With SevenNet-l3i5 (machine-learned potential), we obtain for SnPbGeTe3 (Cc) a transverse speed of sound in a polycrystal of 1.418 km/s and an elastic Debye temperature of 147.9 K.
Calculations on MoPt3 (Pmmn) with PBEsol yield a lowest optical phonon at the zone centre (negative if imaginary) of 90.13 cm⁻¹.
Calculations on Nb2V3Al (R-3m) (+1.2% biaxial strain in the (11-20) plane) with r2SCAN yield a lattice constant a of 4.936 Å, a lattice constant c of 13.29 Å, a density of 6.580 g/cm³, a mean distance to the nearest neighbour of 2.613 Å, a shortest distance from Nb to its first shell of neighbours of 2.872 Å and a longest distance from Nb to its first shell of neighbours of 3.326 Å.
Calculations on Ta4AlGe (I422) with r2SCAN yield a density of states within about 0.4 eV of the Fermi level of 0.567 states/eV per atom and a highest zone-centre vibration of the computed cell of 426.9 cm⁻¹.
Calculations on As2OS2 (Cmc2_1) with r²SCAN+D3(BJ) (remark: without LO-TO splitting) yield a highest zone-center phonon of 811 cm-1.
With TPSS, we obtain for ZrNbF6 (Fm-3m) (remark: doubtful: a missing or small moment may come from starting with too little spin, or none) a density of states within about 0.2 eV of the Fermi level of 1.134 states/eV per atom.
Calculations on BaCaO2 (P63/mmc) with PBEsol yield a calculated smallest direct gap of 3.075 eV.
With HSE06, we obtain for fluorite-type erbium dihydride a density of states within about 0.2 eV of the Fermi level of 1.391 states/eV per atom, a spin polarisation near the Fermi level of -86.28 % and a largest spin moment on one atom of 2.804 μB. In the lab, it shows an ordered moment of 2.75 μB (powder, for Er, 166Er Mössbauer hyperfine field).
With rVV10, we obtain for zinc selenide (P6_222) a formation energy of -0.53 eV/atom. When ZnSe (F-43m) is measured, the formation enthalpy is -163 kJ/mol (298 K).
Calculations on InGaBAlP4 (Pm) with r2SCAN yield a density of 3.725 g/cm³, a mean distance to the nearest neighbour of 2.205 Å, a lattice constant a of 6.561 Å, a lattice constant b of 3.766 Å, a lattice constant c of 6.650 Å and a β of the conventional cell of 110.0 °.
With r2SCAN, we obtain for Sr2CuZn (R3m) a volume of 32.8 Å³/atom.
With HSEsol, we obtain for HfTa2C2 (Immm) a volume of 13.4 Å³/atom.